First-principles data

compound	symmetry	case	theory	calculated band gap Eg [eV]	experimental value
K3TaSeTe3	R3m	+2.4% uniaxial strain along [1-100], other dimensions held	TASK	2.29	-
NiSiP	F-43m, no. 216	-	MS2	0.00	-
VPd2	Immm, no. 71	-2.4% [001] uniaxial strain, lateral dimensions fixed	PBEsol	0.00	-
Cu2CdSiSSe3	Cm, no. 8	uniaxially strained by +1.6% along [100]	HSE06	1.63	-
Zr4PdAu	I422, no. 97	-	BLYP	0.00	-
MgRh3B	Pm-3m	-	LAK	0.00	-
InAl2N3	Imm2, no. 44	biaxial ε∥ = +3.6%, (001) plane	r2SCAN	2.26	-
Cd3STe2	Cmc2_1, no. 36	-	r2SCAN+D3(BJ)	1.31	-
CsRb2P	Fm-3m, no. 225	-	HSE12s	1.50	-
SnSi7	Pmm2	at 0.5 GPa	AM05	0.20	-
ordered Mg0.5Zn1.5Pd	P6/mmm, no. 191	-	HISS+SOC	0.00	-
Zr3InB4	Pmmm, no. 47	-	HSE06	0.00	-
LuAlTa2O8	Cmmm	on the lattice of ScAlTa2O8	RS-DDH	4.41	-
TaTiN	P4/nmm, no. 129	-	HSE06	0.00	-
MgY2Cu	Cmmm	-	HSE06	0.00	-
scandium digermanide (ScGe2)	Cmcm, no. 63	biaxial ε∥ = +2%, (001) plane	HSE12s	0.00	unstrained ScGe2 (Cmcm): band gap = 0 eV (a metal, no gap)